Simulation summary

mBJ gives Na₃SbSeS₃ (R3m) an electron effective mass of 1.13 m0.

SevenNet-l3i5 (machine-learned potential) predicts that lithium zinc thiophosphate (LiZnPS₄) (I4̄) has an atomic volume of 22.0 Å³/atom. Experimentally, LiZnPS4 (I-4) has a volume of 20.96 Å³/atom (diffraction).

SevenNet-0 (machine-learned potential) gives ordered In₀.₅Ga₀.₂₅Al₀.₂₅N (Ama2) an energy relative to the I4̄ ordering of 24.19 meV per atom.

PBE gives RuIr (P6̄m2) (under biaxial strain of -3.6% in the (0001) plane, other dimensions fixed) (remark: without LO-TO splitting) a highest phonon wavenumber at q = 0 (without LO–TO splitting) of 242 1/cm.

PBEsol predicts that rock-salt TiC (Fm-3m) has a bulk modulus K of 267 GPa. Experiment gives it a bulk modulus of 241 GPa (single crystal, 298 K).

PBEsol gives ThCr2Si2-type LaNi₂As₂ a formation enthalpy of -0.87 eV per atom.

PET-OMat-S (machine-learned potential) predicts that A15 Nb3Ge (Pm-3n) (-2% biaxial strain in the (110) plane) has a total energy per atom referenced to zero strain of 11.72 meV per atom and a mean biaxial stress (tension positive) of -5.712 GPa.

PBE+U predicts that Ni₄Pb₂O₉F₂ (C2/m) has a highest spin moment of any atom of 1.490 μ_B.

LDA predicts that Co₅Cu (P6̄m2) (+3% (0001) biaxial strain) has a net magnetic moment μ of 1.30 Bohr magnetons per atom.

PBE+D3 gives InGaNSb (Pmn2₁) (remark: doubtful: it includes the strain energy of another functional's geometry) a formation enthalpy of -0.08 eV per atom.

PBEsol predicts that ZrTi₂CrC₄ (C2/m) (-1% (001) biaxial strain) has a longest center-to-vertex distance in the Ti coordination polyhedron of 2.229 angstrom and an ε_⊥ (normal to the (001) plane) of 0.610 %.

PBE predicts that Mn₂Fe₅Co (Amm2) has a DOS within ~0.2 eV of E_F of 1.115 states/eV per atom, a spin polarization around the Fermi energy of 36.53 % and a highest spin moment of any atom of 2.182 μ_B.

PBEsol+U gives perovskite potassium nickel trifluoride (+0.75% (001) biaxial strain) (remark: not the ground state) an atomic volume of 13.0 Å³/atom.

PBE predicts that Sr₂MgReO₆ (Fm3̄m) (20 GPa) has a DOS within ~0.2 eV of E_F of 0.402 states/eV per atom and a spin polarization around the Fermi energy of 11.02 %.

PET-OMat-S (machine-learned potential) gives TiMo2CrB4 (Amm2) (remark: without LO-TO splitting) a highest phonon wavenumber at q = 0 (without LO–TO splitting) of 785 1/cm.

PBE+U gives SrMn₃Ni₄O₁₂ (Im3̄) an atomic volume of 10.2 Å³/atom.

AM05+SOC predicts that TaW (Cmmm) has a computed band gap E_g of 0.00 eV.

PBE+D3(BJ) gives gallium nitride (GaN) (+1.5% (0001) biaxial strain) a mean clamped-ion dielectric constant of 6.138 and a long-wavelength refractive index n_∞ averaged over polarisation directions of 2.478. In the lab, unstrained GaN (P63mc) shows an electronic permittivity of 5.35 and a refractive index of 2.29 (300 K, infrared).

PBEsol predicts that CSi3 (P3m1) has an atomic volume of 14.6 Å³/atom.

PET-OMat-S (machine-learned potential) gives ordered CdS₀.₅Se₀.₅ (P4̄m2) (+1.5% (001) biaxial strain) an atomic volume of 28.2 Å³/atom.

LAK predicts that CsRbSn2I6 (P4/mmm) (remark: doubtful: it includes the strain energy of another functional's geometry) has a formation enthalpy of -1.13 eV per atom.

LDA gives ordered Ge₀.₇₅Si₀.₂₅ (C2/m) ([001] axis strained uniaxially by +1%) a unit-cell edge length a of 13.02 angstrom, a b-axis lattice constant of 3.923 angstrom, a cell length c of 6.874 angstrom, a crystallographic density D_x of 4.726 g/cm3, a mean distance to the closest neighbouring atom of 2.396 angstrom and a shortest Si–X distance (X in the first shell) of 2.371 angstrom.

PET-OMat-S (machine-learned potential) predicts that Ba₂LaTaO₆ (R3̄) (+2% (0001) biaxial strain) has an atomic volume of 17.0 Å³/atom.

PBEsol+D3(BJ) predicts that ordered In₀.₅Ga₀.₅Se (P3m1) ([112̄0] axis strained uniaxially by +3%) has a total energy per atom referenced to zero strain of 4.480 meV per atom and a uniaxial stress (tension positive) of 1.825 GPa.